First-principles data

* SnSiO4 in No. 30: PBEsol (remark: without LO-TO splitting) ω_max(Γ) 802 cm^-1
* GaAlN2 in R3m, -1% biaxial strain in the (0001) plane: HSE06 calculated bandgap 4.10 eV
* Ge4SnSe3Te2 in No. 160: r2SCAN conduction-band effective mass 0.25 m0
* La3Mg2Ga in No. 164: PET-MAD-S 1.6 (machine-learned potential) (remark: without LO-TO splitting) ω_max(Γ) 203 cm^-1
* Zn7S4TeSe2 in No. 8: Stillinger-Weber (force field) Voigt–Reuss–Hill shear modulus 34.95 GPa, E_VRH 92.33 GPa, Poisson's ratio from the Hill-averaged bulk and shear moduli 0.321, longitudinal acoustic velocity (polycrystalline average) 5.323 km/s, transverse sound velocity vt of the polycrystalline aggregate 2.733 km/s, elastic-constant Debye temperature TD 324.8 K
* SrCa3Cd2O6 in C2: HSE06 mean bond length at the Ca site for 6-fold coordination 2.395 Å, mean bond length at the Cd site for 6-fold coordination 2.404 Å
* Ba2AlVO6 in No. 225: r2SCAN conduction-band effective mass 1.41 m0
* Sb6O8S in R-3: SevenNet-0 (machine-learned potential) elastic modulus C44 1.69 GPa, highest phonon frequency at q = 0 for the cell used in the calculation 636.2 cm^-1, Poisson's ratio from the Hill-averaged bulk and shear moduli 0.374, longitudinal acoustic velocity (polycrystalline average) 2.360 km/s, transverse sound velocity vt of the polycrystalline aggregate 1.059 km/s, elastic-constant Debye temperature TD 134.3 K
* AgIn2Sn in No. 8: PET-OMAD-S (machine-learned potential) compression modulus 52 GPa
* In5P2As2Sb in No. 44: PET-OMAD-S (machine-learned potential) compression modulus 54 GPa
* RbCd5 in No. 191, on the lattice of RbAu5: rev-vdW-DF2 density of states within about 0.2 eV of the Fermi energy 0.428 states/eV per atom
* MoPAs in No. 36: LDA enthalpy of formation -0.49 eV/atom
* Sc4Ir3 in No. 166: SevenNet-l3i5 (machine-learned potential) min. optical phonon freq. at Γ (imag. as negative) 44.22 cm^-1
* Cs2NaAlH6 in Fm-3m: DD-RSH-CAM calculated minimum direct energy gap 4.763 eV
* SrCaAuAg in Amm2: HSE12 density of states within about 0.2 eV of the Fermi energy 0.466 states/eV per atom, Fermi-surface average of vF 6.029 10⁵ m/s
* Sn6STe5 in No. 164, -4.5% biaxial strain in the (10-10) plane: PBEsol (remark: doubtful: differences from other cells or methods may come from unequal k-meshes, smearings or other settings; without LO-TO splitting) ω_max(Γ) 197 cm^-1
* TiPt4Al in No. 65, +3% biaxial strain in the (001) plane: EAM (force field) (remark: doubtful: it relaxed to a cell whose proportions differ from the given one's by over 8%; without LO-TO splitting) ω_max(Γ) 296 cm^-1
* cubic antiperovskite Sr3GeO in Pm-3m: HSE06 average volume per atom 25.7 Å3/atom [observed: Sr3GeO (Pnma): volume 25.73 Å³/atom (diffraction)]
* In3GaP3As in No. 38: optB86b-vdW average volume per atom 25.2 Å3/atom
* HgMg3Se4 in No. 215: HSE06 density ρ 4.516 g/cm^3, average nearest-neighbor distance 2.590 Å, a 6.007 Å, mean distance between the magnesium site and the 4 closest atoms 2.578 Å
* SrCu2O3 in No. 59: MACE-MPA-0 (machine-learned potential) average volume per atom 13.7 Å3/atom
* CaBi2SnO6 in No. 146: HSE06 compression modulus 60 GPa
* BaMnO2 in No. 63: MACE-MPA-0 (machine-learned potential) (remark: doubtful: it relaxed to a cell whose proportions differ from the given one's by over 8%) average volume per atom 18.0 Å3/atom
* BaAl2AgGe in No. 107: PBEsol enthalpy of formation -0.40 eV/atom
* aluminium sulphide in No. 12, -1% biaxial strain in the (001) plane: HSE06+D3(BJ) calculated bandgap 3.23 eV [observed: unstrained Al2S3 (wurtzite): band gap 4.1 eV (298 K)]
* CdSnSe2 in No. 123, on the lattice of CdHgSe2: WC calculated bandgap 0.00 eV
* Sr2Li3Al4Si in No. 115: PBEsol bulk resistivity at room temperature 40.3 μΩ-cm
* K2TaNbO6 in No. 44, -1% biaxial strain in the (010) plane: MACE-MPA-0 (machine-learned potential) (remark: doubtful: the cell's symmetry or starting geometry may have kept it from a lower structure) strain energy 1.676 meV atom⁻¹, half-trace of the in-plane stress tensor (compression negative) -2.098 GPa
* CsK2AsO4 in No. 121: PBEsol average volume per atom 19.9 Å3/atom
* GeHf2SiSb2 in No. 115, on the lattice of GeNb2SiSb2: r2SCAN average nearest-neighbor distance 2.738 Å, mean distance between the hafnium site and the 9 closest atoms 2.824 Å
* BSeF in Amm2: HSE06+BSE Eb^exc of the direct-exciton ground state 1.396 eV, EX (lowest bright state) 2.104 eV
* ScPt2Sn in No. 139: PET-OMAD-S (machine-learned potential) elastic modulus C44 64.80 GPa, Poisson's ratio from the Hill-averaged bulk and shear moduli 0.430, longitudinal acoustic velocity (polycrystalline average) 3.658 km/s, transverse sound velocity vt of the polycrystalline aggregate 1.284 km/s, elastic-constant Debye temperature TD 167.8 K